{"compound": "WSe2", "system": "sheet", "method": "PBE0@PBE", "electron affinity (EA) [eV]": 3.0}
{"compound": "Sb2STe2", "system": "two-dimensional (2D) nanosheet, +0.75% in-plane biaxial strain", "method": "PBEsol", "average distance from each atom to its closest neighbor [Å]": 2.892, "thickness t measured between outermost atomic centres [Å]": 7.039, "shortest bond length from Sb to its first coordination sphere [Å]": 2.692, "maximum distance from Sb to its first-shell neighbors [Å]": 3.133}
{"compound": "Au8O3S", "space_group": "P-42m", "system": "-1.6% biaxial strain in the (001) plane", "method": "HSE06@PBE", "theoretical Eg [eV]": 1.4}
{"compound": "GeTiO4", "space_group": "P312", "system": "+1% biaxial strain in the (0001) plane, other dimensions held", "method": "r2SCAN", "strain energy per atom [meV per atom]": -0.024, "mean in-plane stress σ∥ (positive = tensile) [GPa]": 0.272}
{"compound": "TiMoN2", "space_group": "C2/m", "system": "ε_biax = +1.6% in the (100) plane, all other strains zero", "method": "PBEsol", "mean density of states in a window of roughly ±0.4 eV centred on EF [states/eV per atom]": 0.369, "strain energy per atom [meV per atom]": 12.60, "mean in-plane stress σ∥ (positive = tensile) [GPa]": 12.69}
{"compound": "ScInCS", "space_group": "P3m1", "method": "vdW-DF-cx", "remark": "doubtful", "harmonic mean of the directional hole effective masses [m0]": 0.360}
{"compound": "hafnium(IV) oxide", "space_group": "P42/nmc", "system": "+2% strain along [001], no Poisson relaxation", "method": "GW (G0W0@PBE)", "theoretical Eg [eV]": 6.2, "observed": "HfO2 (phase not stated): band gap = 6.0 eV (gate dielectric)"}
{"compound": "stannous selenide", "system": "two-dimensional (2D) nanosheet", "method": "PBE", "ionization potential (IP) [eV]": 4.2}
{"compound": "Ta4Co6RhCu", "space_group": "Cm", "method": "vdW-DF", "total magnetic moment per atom [μB per atom]": 0.2}
{"compound": "TiSiC2", "space_group": "R3m", "system": "constrained to the ZrSiC2 lattice", "method": "r2SCAN", "theoretical minimum direct band gap [eV]": 1.540}
{"compound": "cubic barium metatitanate", "system": "Pmmm prior to relaxation", "method": "MACE-MPA-0 (machine-learned potential)", "heat of formation [eV per atom]": -3.2, "observed": "BaTiO3 (P4mm): formation enthalpy = -1660 kJ/mol (298 K, Barin's thermochemical tables)"}
{"compound": "RuNiAl3", "space_group": "I4mm", "system": "under an applied pressure of 2.5 GPa", "method": "PBE", "atomic volume [Å³/atom]": 13}